Formula & Symmetry & System & Functional & Remark & Result & observed \\
\hline
L10 NiFe & P4/mmm & - & MS2 & - & total magnetic moment per atom 1.70 μB per atom & Fe0.5Ni0.5 (alloy, Fm-3m): saturation moment per atom 1.69 μB (experimental value quoted from Swartzendruber et al.) \\
rhombohedral PdBrCl & R$\bar{3}$m & superlattice with 4/4 periodicity & rev-vdW-DF2 & - & volume per atom 22.5 Å^3/atom & - \\
SnBiSbTe$_4$ & - & nanosheet, bilayer, 0° twist, Te over deeper-lying Te & PW91 & doubtful & E$_{vac}$ − E$_{VBM}$ 4.66 eV & - \\
monoclinic Co$_2$Cu$_2$AlGaAs$_2$ & P2$_1$ & superlattice with 2/2 periodicity & DFT (r2SCAN) & doubtful: it includes the strain energy of another functional's geometry & formation energy per atom -0.10 eV atom⁻¹ & - \\
monoclinic CsLuSeS & P2/m & superlattice with 1/1 periodicity & LAK & - & volume per atom 30.6 Å^3/atom & - \\
hexagonal WN & P6$_3$/mmc & - & SevenNet-0 (machine-learned potential) & - & volume per atom 10.4 Å^3/atom & WN (P-6m2): volume 10.23 Å³/atom (diffraction) \\
AsSbSe$_2$Te & - & nanosheet, bilayer, one layer rotated by 180°, Se directly above Te & PBE+D3(BJ) & - & interlayer binding energy E$_b$ of the two sheets 0.412 J m⁻² & - \\
BaO2 & Cmcm & - & PBE+D3 & - & directionally averaged hole effective mass (harmonic mean) 2.095 mₑ & - \\
SnSSe & - & nanosheet, bilayer, one layer rotated by 180°, Se directly above S & rev-vdW-DF2 & doubtful & E$_{vac}$ − E$_{VBM}$ 6.56 eV & - \\
GeBiSbTe₄ & - & two-dimensional structure, bilayer, one layer rotated by 180°, Te directly above Ge & hybrid DFT (HSE06) & doubtful: the step to a band edge, which was taken from another method's bands, may not hold here & conduction band minimum below the vacuum level 5.32 eV & - \\
monoclinic Zr$_2$TaNbN$_4$ & Cm & superlattice with 1/1 periodicity & DFT (PBEsol) & - & volume per atom 11.1 Å^3/atom & - \\
GdScO3 & P-3m1 & 4 + 4 superlattice & DFT (PBE) & doubtful & directionally averaged hole effective mass (harmonic mean) 2.055 mₑ & - \\
monoclinic Co$_4$NiPtCu$_2$ & P2/m & superlattice with 1/1 periodicity & DFT (PBEsol) & - & total magnetic moment per atom 0.93 μB per atom & - \\
CaH2 & Fm-3m & - & PET-OMat-S+D3(BJ) (machine-learned potential) & - & K$_0$ 51 GPa & - \\
trigonal TiVCrN$_3$ & P$\bar{3}$m1 & - & DFT (PBEsol) & - & volumetric mass density 6.068 g/cc; mean nearest-neighbour (NN) spacing 2.050 Å; lattice parameter a 2.939 Å; cell parameter along the c axis 14.11 Å; mean separation ⟨d⟩ between vanadium and its 6 closest neighbors 2.061 Å & - \\
InS & - & nanosheet & PBE+D3 & - & conduction band minimum below the vacuum level 4.55 eV & - \\
orthorhombic Hf$_3$Ta$_3$Ti$_2$ & Pmmm & superlattice with 1/1 periodicity & DFT (PBE) & - & total magnetic moment per atom 0.17 μB per atom & - \\
PbBr$_2$ & - & nanosheet, bilayer, 0° twist, Br over deeper-lying Br & DFT-LDA & - & conduction band minimum below the vacuum level 4.68 eV & - \\
rhombohedral ZnAlPS & R3m & - & BLYP & - & effective mass of electrons 0.19 mₑ & - \\
cubic CrN & - & - & DFT (PBEsol) & not the ground state & electronic DOS in a window of about ±0.4 eV centered on the Fermi energy 1.019 states/eV per atom; spin polarization P close to the Fermi level 48.32 %; maximum site-projected spin moment 1.584 μ_B & ordered moment 2.4 μB (for Cr, in the orthorhombic phase below the Néel point, by neutron diffraction) \\
tetragonal MgCdZn$_2$O$_4$ & P$\bar{4}$m2 & superlattice with 1/1 periodicity & SevenNet-l3i5 (machine-learned potential) & - & G$_{VRH}$ 32.58 GPa; VRH Young's modulus 89.49 GPa; elastic stiffness constant C$_{11}$ 178.4 GPa; elastic stiffness constant C$_{12}$ 66.48 GPa; elastic stiffness constant C$_{13}$ 107.5 GPa; elastic stiffness constant C$_{33}$ 139.6 GPa & - \\
Ni2MnFe & P-6m2 & 1 + 1 superlattice & SevenNet-l3i5 (machine-learned potential) & - & K$_0$ 183 GPa & - \\
HfTiTaNbN4 & P2 & 2 + 2 superlattice & DFT (PBEsol) & - & volume per atom 10.4 Å^3/atom & - \\
tetragonal PbSnF$_2$I$_2$ & P4mm & - & DFT-LDA & - & effective mass of electrons 0.35 mₑ & - \\